Simulation summary

Calculations on rhombohedral TlLuO2 (R-3m) with r²SCANh yield an atomic volume of 16.1 A^3/atom.

With r2SCAN, we obtain for tetragonal MnAuGe (P4/nmm) an atomic volume of 17.6 A^3/atom.

Calculations on tetragonal RbNaO (P4/nmm) with PBE yield an atomic volume of 18.8 A^3/atom.

Calculations on hexagonal Nb2BrCl (P-6) with r²SCAN+rVV10 yield an atomic volume of 24.7 A^3/atom.

With PBE, we obtain for SrHgSn (P63mc) an atomic volume of 29.9 A^3/atom.

Calculations on hexagonal Ni6Ge2P (P-62m) with PBEsol yield an atomic volume of 11.3 A^3/atom.

Calculations on cubic TiCu4Al (F-43m) with r2SCAN yield an atomic volume of 13.0 A^3/atom.

With r²SCAN+rVV10, we obtain for Ba2BiNbN2 (C2/m) (no spin) an atomic volume of 30.9 A^3/atom.

With PBEsol, we obtain for trigonal CsBaNb2S6 (P-3m1) an atomic volume of 24.0 A^3/atom.

With r²SCAN+D4, we obtain for orthorhombic (CNBr)(CNCl) (Pmmn) an atomic volume of 21.0 A^3/atom.

Calculations on orthorhombic EuBrCl (Pnma) with r²SCAN+rVV10 yield an atomic volume of 26.2 A^3/atom.

With r2SCAN, we obtain for Li2V5O7 (P-1) an atomic volume of 9.1 A^3/atom.

Calculations on tetragonal Ti2MnCo5B2 (P4/mbm) with PBE yield an atomic volume of 10.6 A^3/atom.

With r²SCAN+U, we obtain for MnF2 (P-1) an atomic volume of 13.3 A^3/atom. Measurements on MnF2 (P42/mnm) find a volume of 13.11 Å³/atom (diffraction).

With vdW-DF-cx, we obtain for tetragonal LaOI (P4/nmm) an atomic volume of 25.6 A^3/atom. In experiments on LaOI (P4/nmm), the volume is 26.12 Å³/atom (diffraction).

With r²SCAN+U, we obtain for monoclinic Mo2O5 (C2/c) an atomic volume of 11.6 A^3/atom.

Calculations on LiFeTiO4 (Cm) with r²SCAN+U yield an atomic volume of 10.5 A^3/atom.

Calculations on orthorhombic VOBr2 (Imm2) with r²SCAN+U yield an atomic volume of 22.4 A^3/atom.

Calculations on hexagonal LaTeF (P6_3/mmc) with HSE06 yield an atomic volume of 24.1 A^3/atom.

Calculations on trigonal Li6Zn2Si (P-3m1) with PBE yield an atomic volume of 14.9 A^3/atom.

Calculations on orthorhombic NaCo4Se4 (Cmmm) with r2SCAN yield an atomic volume of 21.1 A^3/atom.

With r²SCAN+U, we obtain for rhombohedral ScInF6 (R-3) an atomic volume of 15.2 A^3/atom.

Calculations on orthorhombic NbVB4 (Immm) with r2SCAN yield an atomic volume of 8.6 A^3/atom.

Calculations on monoclinic CoCrO(AsO4) (C2/c) with PBE+U yield an atomic volume of 12.1 A^3/atom.

With PBE, we obtain for CsLi5S3 (C2/m) an atomic volume of 20.8 A^3/atom.

With r2SCAN, we obtain for Cu11O6 (C2/m) an atomic volume of 12.9 A^3/atom.

With r2SCAN, we obtain for hexagonal RbBaLuF6 (P-6) an atomic volume of 15.2 A^3/atom.

Calculations on tetragonal ThRh2Be2 (I4/mmm) with PBE yield an atomic volume of 15.4 A^3/atom.

Calculations on Heusler Rh2MnGe (Fm-3m) with r2SCAN yield an atomic volume of 13.8 A^3/atom.

With r2SCAN, we obtain for orthorhombic Th3SnGe (Cmmm) an atomic volume of 28.6 A^3/atom.

With r2SCAN, we obtain for rhombohedral Rb2Pd3Te4 (R-3m) an atomic volume of 34.2 A^3/atom.

Calculations on cubic Ti7CrFe8 (Pm-3m) with PBEsol yield an atomic volume of 12.2 A^3/atom.